First-principles data

1T-Li$_{2}$MnO$_{2}$
functional: DFT-HSE06
calculated smallest valence-to-conduction band separation at the same k-point: 4.39 eV
theoretical density: 3.68 g/cm^3

Li$_{4}$Ba$_{3}$As$_{4}$ (#71)
functional: DFT-HSE06
enthalpy of formation: -1.06 eV atom⁻¹

Li$_{2}$CoAlO$_{4}$ (#91)
functional: r²SCAN+U
volume: 7.9 Å^3/atom

chalcopyrite-type ZnSiP$_{2}$
functional: r²SCAN+rVV10
calculated smallest valence-to-conduction band separation at the same k-point: 1.49 eV
experiment: smallest direct gap = 3.03 eV (80 K, thermoreflection)

Sr₂MnWO₆ (P2₁/c)
functional: r²SCAN+U
calculated band gap: 2.26 eV

BaSi$_{2}$O$_{5}$ (#31)
functional: DFT-HSE06
calculated smallest valence-to-conduction band separation at the same k-point: 6.80 eV

half-Heusler LuPtSb
functional: DFT-r2SCAN
calculated band gap: 0.13 eV

CsRbCl (#129)
functional: r²SCAN+rVV10
enthalpy of formation: -1.50 eV atom⁻¹

Rb$_{3}$Rh (#225)
functional: r²SCANh
calculated smallest valence-to-conduction band separation at the same k-point: 0.66 eV
theoretical density: 4.15 g/cm^3

B33 ZrCo
functional: DFT-r2SCAN
volume: 16.4 Å^3/atom
experiment: ZrCo (Pm-3m): volume = 16.29 Å³/atom (diffraction)

K2ReCl6 (P21/c)
functional: DFT-r2SCAN
net magnetization: 0.00 μB/atom

CoPtI$_{6}$ (#5)
functional: r²SCAN+U+rVV10
theoretical density: 6.18 g/cm^3